LiCr4GaC2 (space group Pmma, No. 51)
functional: r²SCAN
maximum atomic magnetic moment μ_max: 1.92 μB
magnetization: 0.00 T
absolute value of the spin polarization at EF: 0.00 %

Fe32AsSe8S23 (space group Cmm2, No. 35)
functional: r²SCAN
maximum atomic magnetic moment μ_max: 3.03 μB
magnetization: 0.00 T
absolute value of the spin polarization at EF: 0.00 %

Ba2Fe3IrAs4 (space group P4/nmm, No. 129)
functional: r²SCAN
maximum atomic magnetic moment μ_max: 2.91 μB
magnetization: 0.00 T
absolute value of the spin polarization at EF: 0.00 %
energy of the lowest non-ferromagnetic order relative to the ferromagnetic state: -255 meV per magnetic atom

FeIn2AlO6 (space group P-6m2, No. 187)
functional: HSE06
maximum atomic magnetic moment μ_max: 3.85 μB
magnetization: 0.00 T
energy of the lowest non-ferromagnetic order relative to the ferromagnetic state: -197 meV per magnetic atom

CaLaCuFeO5 (space group P4mm, No. 99)
functional: r2SCAN+U
maximum atomic magnetic moment μ_max: 3.72 μB
magnetization: 0.00 T
energy of the lowest non-ferromagnetic order relative to the ferromagnetic state: -142 meV per magnetic atom

V5Fe10Ga4Ge (space group I4/m, No. 87)
functional: r²SCAN
maximum atomic magnetic moment μ_max: 2.14 μB
magnetization: 0.00 T
absolute value of the spin polarization at EF: 0.00 %

ZnCr2ZrSe6 (space group Cm)
functional: r2SCAN+rVV10
remark: the magnetic order is undecided
maximum atomic magnetic moment μ_max: 3.10 μB
magnetization: 0.31 T
absolute value of the spin polarization at EF: 80 %

ReCoCu2AuGe (space group Cm, No. 8)
functional: r²SCAN
maximum atomic magnetic moment μ_max: 0.65 μB
absolute value of the spin polarization at EF: 3 %

GaSnTaS5 (space group P1, No. 1)
functional: r2SCAN+rVV10
remark: the magnetic order is undecided
maximum atomic magnetic moment μ_max: 0.07 μB
magnetization: 0.01 T
absolute value of the spin polarization at EF: 27 %
energy of the lowest non-ferromagnetic order relative to the ferromagnetic state: 2 meV per magnetic atom

Fe14O19(OH)4·2H2O (space group C2)
functional: r2SCAN+U+rVV10
maximum atomic magnetic moment μ_max: 3.91 μB
magnetization: 0.00 T
energy of the lowest non-ferromagnetic order relative to the ferromagnetic state: -254.4 meV per magnetic atom

PdRuO2 (space group P21/m)
functional: r²SCAN
maximum atomic magnetic moment μ_max: 0.59 μB
magnetization: 0.00 T
absolute value of the spin polarization at EF: 0.00 %
energy of the lowest non-ferromagnetic order relative to the ferromagnetic state: -6 meV per magnetic atom

Fe2PdAg (space group P4/mmm, No. 123)
functional: r²SCAN
remark: the magnetic order is undecided
maximum atomic magnetic moment μ_max: 3.17 μB
magnetization: 1.24 T
absolute value of the spin polarization at EF: 38 %
energy of the lowest non-ferromagnetic order relative to the ferromagnetic state: 0.0 meV per magnetic atom

RuWO5 (space group P2_1/c, No. 14)
functional: r2SCAN+rVV10
maximum atomic magnetic moment μ_max: 0.92 μB
magnetization: 0.00 T
energy of the lowest non-ferromagnetic order relative to the ferromagnetic state: -23 meV per magnetic atom

PdCrSe3 (space group P2_1/m, No. 11)
functional: r2SCAN+rVV10
remark: the magnetic order is undecided
maximum atomic magnetic moment μ_max: 3.17 μB
magnetization: 0.09 T
absolute value of the spin polarization at EF: 2 %
energy of the lowest non-ferromagnetic order relative to the ferromagnetic state: -9 meV per magnetic atom

Mn2Ni3Ga (space group P-3m1, No. 164)
functional: r²SCAN
maximum atomic magnetic moment μ_max: 3.70 μB
magnetization: 1.54 T
absolute value of the spin polarization at EF: 60 %
energy of the lowest non-ferromagnetic order relative to the ferromagnetic state: 31 meV per magnetic atom

CrGe4 (space group Pmma, No. 51)
functional: r²SCAN
maximum atomic magnetic moment μ_max: 2.87 μB
magnetization: 0.00 T
absolute value of the spin polarization at EF: 0.00 %

TmFeRh2 (space group Fm-3m, No. 225)
functional: r²SCAN
remark: 4f moments left out
maximum atomic magnetic moment μ_max: 3.54 μB
magnetization: 0.81 T
absolute value of the spin polarization at EF: 72 %
energy of the lowest non-ferromagnetic order relative to the ferromagnetic state: 76 meV per magnetic atom

LiNi2O4 (space group Fd-3m, No. 227)
functional: r²SCAN
remark: the magnetic order is undecided
maximum atomic magnetic moment μ_max: 0.49 μB
magnetization: 0.00 T
absolute value of the spin polarization at EF: 0.00 %

CrMoO3 (space group R-3, No. 148)
functional: HSE06
maximum atomic magnetic moment μ_max: 2.39 μB
magnetization: 0.00 T

Mo2O2BrCl5 (space group Cm, No. 8)
functional: r2SCAN+U+rVV10
maximum atomic magnetic moment μ_max: 0.43 μB
magnetization: 0.00 T
energy of the lowest non-ferromagnetic order relative to the ferromagnetic state: -1 meV per magnetic atom

KTiTe2 (space group R-3m, No. 166)
functional: r²SCAN
remark: the magnetic order is undecided
maximum atomic magnetic moment μ_max: 0.96 μB
magnetization: 0.00 T
absolute value of the spin polarization at EF: 0.00 %
energy of the lowest non-ferromagnetic order relative to the ferromagnetic state: 0.0 meV per magnetic atom

Ba2Fe2O5 (space group Cmcm)
functional: r²SCAN
maximum atomic magnetic moment μ_max: 3.46 μB
magnetization: 0.00 T
energy of the lowest non-ferromagnetic order relative to the ferromagnetic state: -337 meV per magnetic atom
expt.: BaFeO2.5 (monoclinic vacancy-ordered perovskite, P21/c): ordered moment 4.2 μB (for Fe, 300 K, neutron powder diffraction)

WAl2As4 (space group P1, No. 1)
functional: r2SCAN+rVV10
maximum atomic magnetic moment μ_max: 0.39 μB
magnetization: 0.00 T
absolute value of the spin polarization at EF: 0.00 %

NiAu3 (space group P4/nmm, No. 129)
functional: r²SCAN
remark: the magnetic order is undecided
maximum atomic magnetic moment μ_max: 0.70 μB
magnetization: 0.12 T
absolute value of the spin polarization at EF: 47 %
energy of the lowest non-ferromagnetic order relative to the ferromagnetic state: 1 meV per magnetic atom

V2SiSe5 (space group P21/m)
functional: r²SCAN
maximum atomic magnetic moment μ_max: 1.85 μB
magnetization: 0.26 T
energy of the lowest non-ferromagnetic order relative to the ferromagnetic state: 1 meV per magnetic atom

Cs2CoFe2O6 (space group Cm, No. 8)
functional: HSE06
maximum atomic magnetic moment μ_max: 3.67 μB
magnetization: 0.00 T

Y2Cr3S12 (space group P-1, No. 2)
functional: HSE06
maximum atomic magnetic moment μ_max: 2.84 μB
magnetization: 0.00 T
energy of the lowest non-ferromagnetic order relative to the ferromagnetic state: -9 meV per magnetic atom

LiCuMgCrO4 (space group P2/m, No. 10)
functional: r2SCAN+U
remark: the magnetic order is undecided
maximum atomic magnetic moment μ_max: 2.44 μB
magnetization: 0.32 T
energy of the lowest non-ferromagnetic order relative to the ferromagnetic state: -28 meV per magnetic atom

Fe3Ge (space group Pm-3m)
functional: r2SCAN+rVV10
maximum atomic magnetic moment μ_max: 2.71 μB
magnetization: 1.86 T
absolute value of the spin polarization at EF: 19 %
energy of the lowest non-ferromagnetic order relative to the ferromagnetic state: 158 meV per magnetic atom
expt.: ordered moment 2.2 μB (for Fe, by magnetisation measurements), saturation moment per atom 1.65 μB (cubic)

CuFeSc2O6 (space group Amm2)
functional: r2SCAN+U
maximum atomic magnetic moment μ_max: 3.82 μB
magnetization: 0.00 T
energy of the lowest non-ferromagnetic order relative to the ferromagnetic state: -210 meV per magnetic atom

Cu3HgMnSbO6 (space group C2, No. 5)
functional: r2SCAN+U
maximum atomic magnetic moment μ_max: 4.28 μB
magnetization: 0.00 T
energy of the lowest non-ferromagnetic order relative to the ferromagnetic state: -1 meV per magnetic atom

Co7Pt (space group Fm-3m, No. 225)
functional: r²SCAN
maximum atomic magnetic moment μ_max: 2.04 μB
magnetization: 1.74 T
absolute value of the spin polarization at EF: 68 %
energy of the lowest non-ferromagnetic order relative to the ferromagnetic state: 128 meV per magnetic atom